Simulation summary

Compound & Space group & Method & Cell volume per atom [A^3/atom] & measured \\
\hline
Hf3TaC4 & P4/mmm & PBEsol & 12 & - \\
alpha-MoSi2 & I4/mmm & SevenNet-0 (machine-learned potential) & 14 & volume 13.42 Å³/atom (diffraction) \\
HfZrCN & P4/mmm & PET-OMAD-S (machine-learned potential) & 12 & - \\
wurtzite HgS & P63mc & PET-MAD-S 1.6 (machine-learned potential) & 26 & HgS (F-43m): volume 25.05 Å³/atom (diffraction) \\